At the r2SCAN level, CaPtCuGa2 (P4/nmm) shows a density of 7.97 g/cm³.
At the HSE06 level, MgRu2O6 (P-31m) shows a computed least direct gap of 2.00 eV.
At the r2SCAN+rVV10 level, MgPtTe2 (Immm) shows an elastic constant (C44) of 13.1 GPa, an elastic constant (C55) of 27.4 GPa and an elastic constant (C66) of 8.0 GPa.
According to r2SCAN, Ba3MgRe2O9 (P-3m1) has a mean electron effective mass of 1.40 m_e.
According to r2SCAN, ErS2 (P21/c) has a mean Bader basin volume (Er) of 14.2 Å³ and a mean Bader basin volume (S) of 22.2 Å³.
According to r2SCAN, Fe15Ir (Pm-3m) has a colour CIELAB (L*) of 78, a colour CIELAB (a*) of 0.00, a colour CIELAB (b*) of 4 and a colour CIELAB (C*) of 4.
According to r2SCAN+rVV10, C4H7CdIN2OS2 (P21/c) has a nearest neighbours (N–H) of 1.01 Å, a nearest neighbours (C–H) of 1.09 Å, a nearest neighbours (C–N) of 1.17 Å, a nearest neighbours (C–O) of 1.32 Å, a nearest neighbours (C–S) of 1.64 Å and a nearest neighbours (Cd–N) of 2.23 Å.
At the r2SCAN level, Pd4Si (P4/nbm) shows an elastic constant (C11) of 248 GPa, an elastic constant (C12) of 151 GPa, an elastic constant (C13) of 134 GPa, an elastic constant (C33) of 213 GPa, an elastic constant (C44) of 24.7 GPa and an elastic constant (C66) of 64.5 GPa.
At the r2SCAN level, Nb2Ni3Zn (Fmmm) shows a wavelength (dip in reflectance) of 610 nm and a reflectance (dip in reflectance) of 56 %.
According to r2SCAN+U+rVV10, CaMn3Br8 (R-3m) has an electron density of states mass of 4.1 m_e, an effective density of conduction states at 300 K of 2.1e+20 per cm³, a distance to the next conduction band of its spin of 0.00 eV, a hole mass of 3.4 m_e, a hole density of states mass of 9.3 m_e and an effective density of valence states at 300 K of 7.1e+20 per cm³.
At the r2SCAN level, HoH2 (Fm-3m) shows a volume of 11 Å³/atom. In the lab, HoH2 (Fm-3m) shows a volume of 11.48 Å³/atom (diffraction).
At the r2SCAN level, URhSi (Pnma) shows a plasma frequency of 1.63 eV, a rms Fermi velocity of 1.41 ×10⁵ m/s, a resistivity times mean free path of 30.4 ×10⁻¹⁶ Ω m², a lowest plasma frequency of 1.46 eV, a highest plasma frequency of 1.72 eV and a resistivity times mean free path along best axis of 27.5 ×10⁻¹⁶ Ω m².
At the r2SCAN+rVV10 level, AmCdBi2 (I4/mmm) shows a resistivity times mean free path along worst axis of 92.8 ×10⁻¹⁶ Ω m².
At the r2SCAN+rVV10 level, SrAsSe3 (P21/c) shows a field gradient Vzz (Sr) of -2.40 ×10²¹ V/m², a field gradient's asymmetry (Sr) of 0.42, a quadrupole coupling size (Sr) of 17.7 MHz, a highest NQR line (Sr) of 2.90 MHz, a field gradient Vzz (As) of -1.04 ×10²¹ V/m² and a field gradient's asymmetry (As) of 0.86.
According to r2SCAN, La2Ir5P2 (P4/mmm) has a states at the Fermi level per eV per atom of its element (La 5d) of 0.14, a states at the Fermi level per eV per atom of its element (La 4f) of 0.028, a states at the Fermi level per eV per atom of its element (Ir 5d) of 0.26 and a states at the Fermi level per eV per atom of its element (P 3p) of 0.11.
At the r2SCAN level, Cu7Ag (P-1) shows an elastic constant (C45) of 16.2 GPa, an elastic constant (C46) of -8.2 GPa and an elastic constant (C56) of -8.0 GPa.